Calculated properties

compound  symmetry  system  experiment  functional  remark  result
ordered InP0.5As0.5  Pm  neutral antisite indium on the phosphorus sublattice (In_P) (site 3 of 3), relative to the pure elements, supercell of 24 atoms  -  DFT (PBEsol)  -  formation enthalpy 2.0 eV
ordered In0.75Ga0.25Se  P3m1  -  -  revPBE+D3  -  computed widest band gap in the vicinity of the Fermi level 0.422 eV; computed HOMO-LUMO gap 0.422 eV
(100) HfSnO4 surface  Cmmm  film 13.5 angstroms in thickness  -  optB88-vdW  -  electron affinity (EA) 6.5 eV
ordered Zr0.5Ti0.5O2  P2/c  -  Zr0.5Ti0.5O2 (alloy, Pbcn): band gap 3.65 eV (diffuse reflectance at room temperature)  DFT (PBE)  -  computed smallest direct gap 2.760 eV
ordered Ta0.5Nb0.5C  P-6m2  substitutional antimony impurity at the niobium site (Sb_Nb), 1/9 substitution  -  r2SCAN+SOC  -  DOS near E_F (about ±0.4 eV) 0.531 states/eV per atom
ordered Mg0.5Cd0.5Te  P3m1  -  -  DFT (PBE)  -  average volume per atom 35 Å³/atom
(110) AuCuCd2Pb2 surface  F222  film 7.1 angstroms in thickness  -  revPBE+D3(BJ)  doubtful  DOS near E_F (about ±0.2 eV) 0.401 states/eV per atom
(010) Y2Al3SnSi surface  Cm  film 8.2 angstroms in thickness  -  DFT (PBEsol)  -  DOS near E_F (about ±0.2 eV) 0.534 states/eV per atom
ScGaAlN3  Imm2  -  -  DFT (PBE)  -  lattice constant a 3.027 Å; b lattice parameter 4.387 Å; cell length c 9.039 Å
α-quartz SiO2  P3221  -  static permittivity 4.5 (quartz, approximate)  DFT (PBEsol)  -  total (electronic + ionic) dielectric constant 5
InSb  P4/mmm  -  InSb (F-43m): volume 33.98 Å³/atom (diffraction)  PET-OMAD-S (machine-learned potential)  -  average volume per atom 26 Å³/atom
FeTeS  Pmn21  -  -  DFT (PBE)  -  average volume per atom 18 Å³/atom
WSeTe  -  neutral Se vacancy in a sheet, 36-atom cell  -  HSE06 hybrid DFT  -  electron affinity (EA) 3.6 eV
YScN2  P4/mmm  (110) surface, 11.8 Å film  -  HSE03  -  computed smallest direct gap 0.863 eV
LiSrSb  Pnma  substitutional selenium impurity at the antimony site (Se_Sb), 1/8 substitution  -  DFT-LDA  -  substitution energy E_sub -0.5 eV
LiZn3  P63/mmc  -  -  LAK  -  DOS near E_F (about ±0.4 eV) 0.221 states/eV per atom
(001) B27 TiSi surface  -  film 7.5 angstroms in thickness  -  DFT (PBE)  -  γ_surf 2.4 J/m^2
RuIrO4  P-421m  -  -  DFT-LDA  -  average volume per atom 10 Å³/atom
AuCuSn2  P-3m1  -  -  MACE-MPA-0 (machine-learned potential)  -  average volume per atom 22 Å³/atom
(001) B20 MnSi surface  -  film 8.9 angstroms in thickness  -  DFT (PBE)  doubtful: it includes the strain energy of another functional's geometry  γ_surf 2.1 J/m^2
SiC  P63/mmc  -  -  GFN1-xTB (tight binding)  -  DOS near E_F (about ±0.4 eV) 0.000 states/eV per atom
ordered InTe0.25Se0.25S0.5  Pm  2D form, layer number N = 1  -  rev-vdW-DF2  -  computed electronic band gap 1.2 eV
Sn2SiGe3  Cm  (010) surface, 4.3 Å film, hydrogen-capped  -  DFT (PBE)  -  centre-to-centre vertical distance between the film's highest and lowest atoms other than hydrogen 2.522 Å; shortest distance between non-H atoms 2.413 Å
MgPb3  P-6m2  -  -  optB88-vdW  -  average volume per atom 30 Å³/atom
Cu2InAlO4  P2/m  neutral Cu vacancy (site 1 of 2), 32-atom cell, from the pure elements  -  DFT (PBEsol)  -  formation enthalpy 1.0 eV
Sb2Se2Te  R-3m  2D form, 2-layer stack  -  PBE+D3(BJ)  -  cleavage energy 0.4 J/m^2
Hf3VO8  C2/m  -  -  AM05  -  maximum atom-resolved spin moment 0.983 μB
YInGaAlN4  Cm  -  -  PET-OMAD-S (machine-learned potential)  -  bulk modulus B 140 GPa
(10-10) ordered Hg0.5Cd0.5S surface  P63mc  film 10.8 angstroms in thickness  -  PET-OMat-S+D3(BJ) (machine-learned potential)  -  γ_surf 0.5 J/m^2
zinc-blende GaP  F-43m  Ge substituting for P, 12.5% Ge  -  DFT (PBEsol)  -  lattice constant a 5.469 Å; average bond length at the dopant site (4 nearest neighbors) 2.395 Å; relative change in volume per atom 1.646 %
(010) ordered Mg0.25Cd0.75O surface  Amm2  film 13.0 angstroms in thickness  -  HSE06 hybrid DFT  doubtful: the cells may differ in a second way, such as a distortion that only some of them made, so their differences needn't come from the stated change  E_vac − E_VBM 6.3 eV
ZrSi2  Fddd  neutral N interstitial, 36-atom cell, Si-rich  -  r2SCAN meta-GGA  -  formation enthalpy 0.0 eV